{"formula": "trigonal ordered MoS0.5Se1.5", "sg": "P3m1, no. 156", "case": "(0001) biaxial strain, ε∥ = +1.5%, ε⊥ = 0", "xc": "PBE+D3(BJ)", "strain energy Es [meV/atom]": 6.167, "mean biaxial stress (tension positive) [GPa]": 3.459}
{"formula": "O3-NaScO2", "sg": "R-3m, no. 166", "case": "ε_[0001] = -1.2%, uniaxial", "xc": "DFT-PBE", "remark": "without LO-TO splitting", "highest-frequency Γ mode without LO–TO splitting [1/cm]": 520}
{"formula": "C", "sg": "Fd-3m", "case": "+4.5% uniaxial strain along [001]", "xc": "DFT (r2SCAN)", "strain energy Es [meV/atom]": 37.16, "longitudinal stress in uniaxial tension (+) or compression (−) [GPa]": 46.89}
{"formula": "tetragonal Zr5CN4", "sg": "I4/m, no. 87", "xc": "PET-OMat-S (machine-learned potential)", "remark": "without LO-TO splitting", "highest-frequency Γ mode without LO–TO splitting [1/cm]": 561}
{"formula": "cubic BaBrI", "sg": "F-43m, no. 216", "case": "under 2 GPa pressure", "xc": "DFT (r2SCAN)", "volume per atom [A^3/atom]": 40.8}
{"formula": "ScInN2", "sg": "R-3m", "case": "+3% uniaxial strain along [0001]", "xc": "DFT (r2SCAN)", "ε(0)": 45.2}
{"formula": "monoclinic Ge7Se6Te", "sg": "C2/m, no. 12", "case": "under 1.5 GPa pressure", "xc": "PBE0", "computed Eg [eV]": 0.71}
{"formula": "Sb2ScAlO6", "sg": "C2/m", "xc": "PW91", "me* [m₀]": 0.22}
{"formula": "full-Heusler MnCo2Sb", "xc": "DFT-PBE", "volume per atom [A^3/atom]": 13.6}
{"formula": "tetragonal GeO", "sg": "P4/nmm, no. 129", "xc": "rev-vdW-DF2", "volume per atom [A^3/atom]": 14.3}
{"formula": "3C-SiC", "sg": "F-43m", "case": "+2% biaxial strain in the (001) plane", "lab value": "unstrained SiC (3C, F-43m): smallest direct gap = 6.0 eV (298 K)", "xc": "DFT-PBEsol", "computed direct gap Eg,dir [eV]": 4.389}
{"formula": "hexagonal NbMoS4", "sg": "P-6m2, no. 187", "case": "under 1.5 GPa pressure", "xc": "GFN1-xTB (tight binding)", "mean density of states in a window of roughly ±0.2 eV centred on EF [states/eV per atom]": 0.734}
{"formula": "hexagonal Si4C3Ge", "sg": "P6_3mc, no. 186", "case": "ε_[0001] = -4.5%, uniaxial", "xc": "hybrid DFT (HSE06)", "computed direct gap Eg,dir [eV]": 0.283}
{"formula": "Cd3Al2Ge3C2", "sg": "P-6m2", "case": "at 3 GPa", "xc": "WC", "mean density of states in a window of roughly ±0.2 eV centred on EF [states/eV per atom]": 0.414}
{"formula": "enargite Cu3AsS4", "lab value": "a = 7.399, b = 6.428, c = 6.145 Å (single crystal, 293 K, single-crystal XRD, on the paper's own axes), density = 4.463 g/cm³ (enargite, 299 K)", "xc": "DFT (r2SCAN)", "lattice constant a [Å]": 7.373, "unit cell dimension b [Å]": 6.403, "unit cell dimension c [Å]": 6.124, "crystallographic density Dx [g/cm^3]": 4.523, "average nearest-neighbor distance [Å]": 2.253, "minimum first-shell coordination distance d_min of S [Å]": 2.232}
{"formula": "orthorhombic MgCd2ZnO4", "sg": "Pmmm, no. 47", "xc": "DFT-PBE", "E_form [eV per atom]": -1.39}
{"formula": "tetragonal HfZrGeTiO8", "sg": "I-4, no. 82", "xc": "SevenNet-0+D3(BJ) (machine-learned potential)", "Hill-averaged shear modulus GH [GPa]": 54.60, "E_VRH [GPa]": 150.8, "elastic constant C11 [GPa]": 353.4, "elastic constant C12 [GPa]": 176.5, "elastic constant C13 [GPa]": 133.0, "elastic constant C33 [GPa]": 317.6}
{"formula": "hexagonal LaZn5", "sg": "P6/mmm, no. 191", "xc": "DFT (r2SCAN)", "mean density of states in a window of roughly ±0.2 eV centred on EF [states/eV per atom]": 0.359}
{"formula": "MnFe2Ni9", "sg": "P-3m1", "case": "+4.5% biaxial strain in the (0001) plane", "xc": "DFT-PBE", "computed Eg [eV]": 0.00}
{"formula": "Sn6MgZnO8", "case": "ultrathin sheet, ε_biax = +4% in plane", "xc": "DFT-PBEsol", "average nearest-neighbor distance [Å]": 2.134, "height difference Δz between the highest and lowest atoms [Å]": 2.256}
{"formula": "GeSiC2", "sg": "R3m", "xc": "SevenNet-0 (machine-learned potential)", "E_form [eV per atom]": 0.06}
{"formula": "Pb2SSe", "sg": "C2/m", "lab value": "PbS0.5Se0.5 (alloy, Fm-3m): band gap = 0.33 eV (300 K)", "xc": "DFT-PBEsol", "computed direct gap Eg,dir [eV]": 0.197}
{"formula": "tetragonal ZnSnO2", "sg": "P4/nmm, no. 129", "xc": "rVV10", "crystallographic density Dx [g/cm^3]": 5.719, "average nearest-neighbor distance [Å]": 2.100, "lattice constant a [Å]": 3.925, "unit cell dimension c [Å]": 8.148, "Zn-site bond length averaged over the 4 nearest neighbours [Å]": 2.042}
{"formula": "stishovite (SiO2)", "sg": "P42/mnm", "case": "+2.4% uniaxial strain along [110], other dimensions held", "lab value": "unstrained SiO2 (P42/mnm): optical gap = 8.75 eV (single crystal, 290 K, optical absorption threshold)", "xc": "DFT (r2SCAN)", "computed Eg [eV]": 6.16}